Simulation summary

Task: estimate the BLYP result for hexagonal Na3P (P63/mmc).
Answer: calculated VBM–CBM gap 0.5 eV

Q: What does PBEsol give for NaCuS (P-6m2)?
A: The c33 is 55.94 GPa, the c44 is 13.41 GPa, the Poisson's ratio νH in the Hill approximation is 0.289, the vL (polycrystal) is 4.868 km s⁻¹, the polycrystalline shear wave velocity is 2.653 km s⁻¹ and the Debye temperature derived from elastic moduli is 337.2 K.

Q: What does PET-OMAD-S (machine-learned potential) give for MgY₂Ag (Fm-3m)?
A: The cell volume per atom is 25 Å³ per atom.

Task: estimate the PBEsol result for Al₃Au₄Zn (P4/mmm).
Answer: density of electronic states g(E) within roughly 0.2 eV on either side of the Fermi level 0.254 states/eV per atom, c11 135.0 GPa, c12 119.5 GPa, c13 135.2 GPa, c33 163.7 GPa and c44 37.99 GPa

Q: What does SOGGA give for ordered PtSi₀.₂₅Ge₀.₇₅ (Pmm2)?
A: The enthalpy of formation is 0.4 eV/atom.

Q: What does HSE06 give for ZrGe₂C₃ (Imm2) (same cell size and shape as ZrSi₂C₃)?
A: The calculated VBM–CBM gap is 1.4 eV.

Q: What does HSE06 give for Ca₃Mg₂Cu₂P₄ (P-3m1)?
A: The enthalpy of formation is -1.0 eV/atom.

Task: estimate the r²SCAN result for WNi4 (I4/m).
Answer: density of electronic states g(E) within roughly 0.2 eV on either side of the Fermi level 0.872 states/eV per atom, ħω_p (directional average) 3.286 eV, intraband plasma frequency ωp (E ∥ c) 3.978 eV, direction-averaged resistivity scaling figure of merit (ρ0λ) 12.15 10⁻¹⁶ Ω m², product of resistivity and electron mean free path in the ab plane 15.16 10⁻¹⁶ Ω m² and bulk resistivity × MFP, c direction 8.701 10⁻¹⁶ Ω m²

Q: What does PET-OMAD-S (machine-learned potential) give for rock salt lanthanum phosphide?
A: The bulk modulus B is 65 GPa.
In the lab, it shows a bulk modulus of 67 GPa.

Task: estimate the PBEsol result for Pb₄O₂F₂IBr (Cmm2).
Answer: me* 0.30 m_0

Q: What does PBEsol give for Ga₂Al₂BP₅ (R3m) ((10-10)-plane biaxial strain: +1.5%) (remark: doubtful)?
A: The ε∞ (isotropic average) is 9.870 and the n∞ (orientational average) is 3.142.

Q: What does r²SCAN give for ScCd₃AlO₆ (R3m) (external pressure of 12 GPa)?
A: The calculated VBM–CBM gap is 1.0 eV.

Task: estimate the PBEsol result for ordered Cd₀.₆Hg₀.₄Se₀.₂Te₀.₈ (R3m).
Answer: cell volume per atom 33 Å³ per atom

Task: estimate the r²SCAN result for Rb4MgP2 (R-3m) (remark: without LO-TO splitting).
Answer: highest-frequency Γ mode without LO–TO splitting 473 cm-1

Q: What does Stillinger-Weber (force field) give for HgZn4Te5 (R3m) (+3% uniaxial strain along [1-100], other dimensions held)?
A: The min. optical phonon freq. at Γ (imag. as negative) is 26.88 cm-1.

Q: What does PET-OMat-S (machine-learned potential) give for CuZnBi (F-43m) (on the lattice of CuSnBi)?
A: The min. optical phonon freq. at Γ (imag. as negative) is 29.55 cm-1.

Q: What does PBEsol give for BaGeF₄ (Amm2)?
A: The static εr is 10.

Task: estimate the r2SCAN+SOC result for ScRhPtAu (Pmmm).
Answer: cell volume per atom 16 Å³ per atom

Task: estimate the PET-OMAD-S (machine-learned potential) result for LiVO₃ (lithium metavanadate) (Cm).
Answer: min. optical phonon freq. at Γ (imag. as negative) 54.81 cm-1

Q: What does vdW-DF2 give for AgCuS (silver copper sulfide) (P6₃/mmc) (same cell size and shape as NaCuS)?
A: The min. optical phonon freq. at Γ (imag. as negative) is -50.21 cm-1.

Task: estimate the PBEsol result for In4S4TeSe (Imm2) (+3% shear strain between [010] and [001]).
Answer: E_strain 1.051 meV atom⁻¹ and shear component of the stress tensor 0.365 GPa

Q: What does MACE-MPA-0 (machine-learned potential) give for ordered Sr₀.₅Ca₀.₅N₂ (C2) ([010] axis strained uniaxially by +2%)?
A: The E_strain is 0.826 meV atom⁻¹ and the uniaxial tensile stress (negative in compression) is 0.837 GPa.

Task: estimate the PET-OMat-S (machine-learned potential) result for GdAgGa₂Al (I-4m2).
Answer: min. optical phonon freq. at Γ (imag. as negative) 59.47 cm-1

Q: What does r²SCAN give for orthorhombic perovskite magnesium titanate (Pnma)?
A: The enthalpy of formation is -3.2 eV/atom.
When MgTiO3 (R-3) is measured, the formation enthalpy is -1570 kJ/mol (298 K, Kubaschewski's thermochemical tables).

Q: What does HSE06 give for hexagonal InFeO₃ (external pressure of 6 GPa) (remark: not the ground state)?
A: The cell volume per atom is 11 Å³ per atom.
As measured, InFeO3 (P63/mmc) at ambient pressure has a volume of 11.67 Å³/atom (296 K, diffraction).

Task: estimate the r2SCAN+SOC result for ZnSnS₃ (R-3) (remark: doubtful: it includes the strain energy of another functional's geometry).
Answer: enthalpy of formation -0.6 eV/atom

Q: What does PBEsol+D3(BJ) give for AuCN (gold(I) cyanide) (P6mm)?
A: The cell volume per atom is 15 Å³ per atom.

Task: estimate the MACE-MPA-0 (machine-learned potential) result for Ge2Sn (P4/nmm).
Answer: enthalpy of formation 0.2 eV/atom

Q: What does r²SCAN give for ordered Hg₀.₂₅Zn₀.₇₅S₀.₇₅Te₀.₂₅ (R3m)?
A: The cell volume per atom is 23 Å³ per atom.

Q: What does r2SCAN-L give for Mo₃B₄ (Immm)?
A: The cell volume per atom is 10 Å³ per atom.

Q: What does HSE06 give for Nb₂Mo (I4/mmm) (remark: doubtful: it includes the strain energy of another functional's geometry)?
A: The enthalpy of formation is -0.1 eV/atom.

Task: estimate the HSE06 result for ordered In₀.₆Ga₀.₄As₀.₄P₀.₆ (R3m).
Answer: calculated smallest direct gap 0.753 eV and hole effective mass (harmonic mean over directions) 0.155 m_0